Calculated properties

Task: estimate the LDA result for cubic Cs2InBiI6 in Fm-3m (+3% biaxial strain in the (111) plane).
Answer: calculated band gap 0.00 eV

Q: What does PBEsol give for orthorhombic Ca3ZnO4 in Amm2 (remark: doubtful)?
A: The hole eff. mass (directional harmonic avg.) is 4.402 m₀.

Q: What does HSE06+D3 give for C5H13Cl3N2Zn in P21?
A: The length of lattice vector a is 6.939 angstrom, the b-axis length is 8.062 angstrom, the lattice parameter c is 9.637 angstrom, the density ρ is 1.741 g/cm³, the average nearest-neighbor distance ⟨dNN⟩ is 1.259 angstrom and the lattice parameter β (conventional cell) is 105.1 degrees.
When it is measured, a = 7.038, b = 8.117, c = 9.754 Å (293 K, X-ray diffraction, on the paper's own axes).

Q: What does r2SCAN give for tetragonal Pt2Si (-1% uniaxial strain along [110])?
A: The V/N is 15.4 Å³/atom.
In the lab, unstrained Pt2Si (I4/mmm) shows a volume of 15.49 Å³/atom (diffraction).

Q: What does PBEsol give for cubic LuRu in Pm-3m?
A: The elastic tensor component C44 is 51.39 GPa, the Hill-averaged Poisson ratio is 0.319, the vL (polycrystal) is 4.106 km/s, the isotropic aggregate VS is 2.118 km/s and the Debye temperature from elastic constants is 270.4 K.

Task: estimate the HSE03 result for half-Heusler MnPtSn in F-43m.
Answer: V/N 20.4 Å³/atom
As measured, it has a volume of 20.48 Å³/atom (diffraction).

Task: estimate the MACE-MPA-0+D3(BJ) (machine-learned potential) result for C5H9NSe3S in P1.
Answer: compression modulus 10 GPa

Q: What does r2SCAN give for A15 V3Ge (+5.4% shear strain between [110] and [001])?
A: The density of electronic states g(E) within roughly 0.2 eV on either side of the Fermi level is 1.289 states/eV per atom, the E_strained − E_unstrained is 6.005 meV atom⁻¹ and the τ is 3.145 GPa.

Q: What does SevenNet-l3i5 (machine-learned potential) give for trigonal ZrNbC in P-3m1 (at 10 GPa)?
A: The V/N is 15.2 Å³/atom.

Q: What does r2SCAN+SOC give for hexagonal Hf2S in P63/mmc?
A: The V/N is 19.3 Å³/atom.

Task: estimate the r2SCAN result for hexagonal Ni2Mo3O8 in P63mc (remark: doubtful: a label or description may not fit the structure that was computed).
Answer: length of lattice vector a 5.755 angstrom, lattice parameter c 10.12 angstrom, density ρ 6.101 g/cm³, average nearest-neighbor distance ⟨dNN⟩ 1.955 angstrom, shortest center-to-vertex distance in the Mo coordination polyhedron 1.999 angstrom and longest Mo–X distance (X = first-shell neighbor) 2.068 angstrom
Measurements on it find a = 5.757, c = 9.88 Å (300 K, powder diffraction).

Q: What does PBEsol give for monoclinic Ti4AsSb2Bi in P2/m (on the lattice of Sc4AsSb2Bi)?
A: The average nearest-neighbor distance ⟨dNN⟩ is 2.731 angstrom and the average distance from the Ti site to its 6 nearest neighbors is 2.882 angstrom.

Task: estimate the PBEsol result for tetragonal Ni2Cu2Al3 in I4mm (+2.4% biaxial strain in the (001) plane).
Answer: V/N 12.2 Å³/atom

Task: estimate the HSE06+D3(BJ) result for trigonal Hf2ZrS4Se2 in P-3m1 (remark: doubtful: it includes the strain energy of another functional's geometry).
Answer: heat of formation -1.75 eV/atom

Task: estimate the PBEsol result for rhombohedral BaSrPCl in R3m (remark: doubtful).
Answer: ε(0) 15.1

Q: What does PET-OMat-S (machine-learned potential) give for orthorhombic NbIr2Co in Ama2 (remark: without LO-TO splitting)?
A: The maximum zone-center phonon frequency (no LO-TO splitting) is 227 1/cm.